Simulation summary

* GaCoMn2 [P4mm, #99], using the Mn2CoAl cell parameters: PBEsol+SOC magnetic moment 1.69 μB/atom [expt.: unstrained GaCoMn2 (F-43m): saturation moment per atom 0.5125 μB (polycrystal, 5 K, SQUID VSM magnetisation)]
* Ag6TeSe6 [R-3m, #166]: r²SCAN+SOC formation energy -0.01 eV/atom
* Zr4YO9 [P1, #1], under an applied pressure of 7.5 GPa: PET-OMat-S (machine-learned potential) (remark: without LO-TO splitting) highest zone-center phonon 622 cm-1
* BeRb2Cs2AsP [R3m, #160], (0001) in-plane biaxial strain of +2.25%, no out-of-plane cell relaxation: r²SCAN (remark: doubtful) static dielectric constant 9.0